Q: What does r2SCAN+D3(BJ) give for Bi2ScAlO6 (R3) (+1.5% biaxial strain in the (0001) plane)?
A: The volume is 12.5 A^3/atom.

Q: What does MS1 give for hexagonal BaZnBO3F (P-6)?
A: The volume is 13.9 A^3/atom.
In experiments on it, the volume is 13.59 Å³/atom (diffraction).

Q: What does vdW-DF-C09 give for tetragonal RbCl2F (P4/mmm) (ε_[100] = -0.5%, uniaxial)?
A: The volume is 25.7 A^3/atom.

Task: estimate the MACE-MPA-0 (machine-learned potential) result for Hf4CoSi (I422).
Answer: volume 18.2 A^3/atom

Q: What does r2SCAN-L give for hexagonal Nb4InC2S (P-6m2)?
A: The volume is 14.9 A^3/atom.

Q: What does HSE06 give for trigonal Ba2CaS3 (P-3m1)?
A: The volume is 29.4 A^3/atom.

Q: What does LDA give for cooperite (platinum monosulfide)?
A: The volume is 17.9 A^3/atom.
Experiment gives it a volume of 18.36 Å³/atom (diffraction).

Task: estimate the HISS result for NiAs-type RhBi.
Answer: volume 20.4 A^3/atom
In the lab, it shows a volume of 20.55 Å³/atom (diffraction).

Q: What does WC give for tetragonal NbAu2 (I4/mmm)?
A: The volume is 17.2 A^3/atom.
Experiment gives NbAu2 (P6/mmm) a volume of 16.89 Å³/atom (diffraction).

Q: What does MACE-MPA-0 (machine-learned potential) give for CsY2TlSe4 (P-6m2)?
A: The volume is 31.7 A^3/atom.

Task: estimate the LDA result for PbSi7C2Ge6 (Imm2) (+0.8% uniaxial strain along [001]).
Answer: volume 18.1 A^3/atom

Task: estimate the r2SCAN result for hexagonal NaAgLiSb (P63mc) (-0.5% (0001) biaxial strain).
Answer: volume 21.8 A^3/atom

Q: What does LDA give for cubic TiCu3S4 (P-43m)?
A: The volume is 18.5 A^3/atom.

Task: estimate the MACE-MPA-0 (machine-learned potential) result for rhombohedral InSbO3 (R3m) (pressurized to 1.5 GPa).
Answer: volume 16.2 A^3/atom

Q: What does PET-OMat-S (machine-learned potential) give for cubic ordered Ge2.5Si0.5N4 (F-43m) (+1.5% (111) biaxial strain)?
A: The volume is 10.2 A^3/atom.

Q: What does TPSS give for rhombohedral STO (SrTiO3) (R-3c)?
A: The volume is 12.1 A^3/atom.
Experimentally, SrTiO3 (Pm-3m) has a volume of 11.85 Å³/atom (diffraction).

Task: estimate the PBEsol result for cubic NbRuP (F-43m).
Answer: volume 16.1 A^3/atom

Task: estimate the r2SCAN result for CsTlO2 (R-3m) (-2.25% biaxial strain in the (0001) plane).
Answer: volume 17.7 A^3/atom

Q: What does r2SCAN give for hexagonal titanium (Ti) (P6/mmm) (ε_[0001] = -0.75%, uniaxial)?
A: The volume is 16.9 A^3/atom.
In the lab, unstrained Ti (P63/mmc) shows a volume of 17.64 Å³/atom (diffraction).

Q: What does r2SCAN give for zinc metasilicate ilmenite?
A: The volume is 9.0 A^3/atom.
When ZnSiO3 (C2/c) is measured, the volume is 11.05 Å³/atom (diffraction).

Q: What does PBEsol give for tetragonal InBN2 (P-4m2) (pressurized to 3 GPa)?
A: The volume is 9.8 A^3/atom.

Q: What does r2SCAN give for monoclinic NaCl2 (C2/m)?
A: The volume is 25.2 A^3/atom.

Task: estimate the vdW-DF2 result for hexagonal SrNi3Si2 (P6/mmm).
Answer: volume 16.3 A^3/atom

Task: estimate the r2SCAN+SOC result for orthorhombic Ta2Pd3 (Fmmm).
Answer: volume 15.9 A^3/atom